With PBEsol, we obtain for Y₂FeC (No. 71) ((001)-plane biaxial strain: +1%) a length of lattice vector a of 3.534 Å, a lattice parameter b of 3.668 Å, a lattice constant c of 12.49 Å, a D_calc of 5.038 g/cm^3, an average nearest-neighbor distance ⟨d_NN⟩ of 2.121 Å and a minimum first-shell coordination distance d_min of Fe of 1.834 Å. Calculations on RuNi₃Cu₃Al (No. 160) with r2SCAN yield a length of lattice vector a of 4.041 Å, a lattice constant c of 19.70 Å, a D_calc of 8.843 g/cm^3 and an average nearest-neighbor distance ⟨d_NN⟩ of 2.430 Å. With HSE06, we obtain for Ga3Al3P4N2 (P3m1) a length of lattice vector a of 3.609 Å, a lattice constant c of 18.00 Å, a D_calc of 3.616 g/cm^3, an average nearest-neighbor distance ⟨d_NN⟩ of 2.152 Å, a minimum first-shell coordination distance d_min of P of 2.274 Å and a longest P–X distance (X = first-shell neighbor) of 2.356 Å. Calculations on Co3Ni (P-6m2) (at 8 GPa) with PBEsol yield a length of lattice vector a of 2.427 Å, a lattice constant c of 7.865 Å, a D_calc of 9.748 g/cm^3, an average nearest-neighbor distance ⟨d_NN⟩ of 2.409 Å and a closest interatomic contact involving nickel of 2.424 Å. Calculations on CaIrNi (Imma) with r2SCAN yield a length of lattice vector a of 5.147 Å, a lattice parameter b of 5.194 Å, a lattice constant c of 7.379 Å, a D_calc of 9.798 g/cm^3 and an average nearest-neighbor distance ⟨d_NN⟩ of 2.733 Å. With r2SCAN, we obtain for Ta2W9Mo (P-3m1) (+0.8% biaxial strain in the (11-20) plane) a length of lattice vector a of 4.522 Å, a lattice constant c of 11.17 Å, a D_calc of 17.87 g/cm^3, an average nearest-neighbor distance ⟨d_NN⟩ of 2.749 Å, a minimum first-shell coordination distance d_min of Mo of 2.744 Å and a longest Mo–X distance (X = first-shell neighbor) of 2.773 Å. Calculations on CuIn₂BiSe₂ (No. 119) with r2SCAN yield a length of lattice vector a of 4.396 Å, a lattice constant c of 17.92 Å, a D_calc of 6.331 g/cm^3 and an average nearest-neighbor distance ⟨d_NN⟩ of 2.604 Å. With HSE06, we obtain for CdMgO₂ (No. 36) a length of lattice vector a of 3.160 Å, a lattice parameter b of 12.71 Å, a lattice constant c of 5.191 Å, a D_calc of 5.377 g/cm^3 and an average nearest-neighbor distance ⟨d_NN⟩ of 2.035 Å. Calculations on InSbSeTe₂ (No. 166) (R-3m chemical order, 33% hetero-pairs) with r²SCAN+D3(BJ) yield a length of lattice vector a of 4.189 Å, a lattice constant c of 59.88 Å, a D_calc of 6.250 g/cm^3 and an average nearest-neighbor distance ⟨d_NN⟩ of 2.925 Å. With r2SCAN, we obtain for MgZn₅S₃Te₃ (No. 156) a length of lattice vector a of 4.094 Å, a lattice constant c of 20.33 Å, a D_calc of 4.671 g/cm^3 and an average nearest-neighbor distance ⟨d_NN⟩ of 2.446 Å. Calculations on Li₂TeF₆ (No. 162) (P-31m chemical order, 67% hetero-pairs) with HSE06 yield a length of lattice vector a of 5.044 Å, a lattice constant c of 4.719 Å, a D_calc of 4.080 g/cm^3 and an average nearest-neighbor distance ⟨d_NN⟩ of 2.034 Å. Calculations on ZrPd₂Ga (No. 225) with PBEsol yield a length of lattice vector a of 6.368 Å, a D_calc of 9.615 g/cm^3 and an average nearest-neighbor distance ⟨d_NN⟩ of 2.757 Å. Experiment gives ZrPd2Ga (Fm-3m) a = 6.375 Å (polycrystal, powder XRD).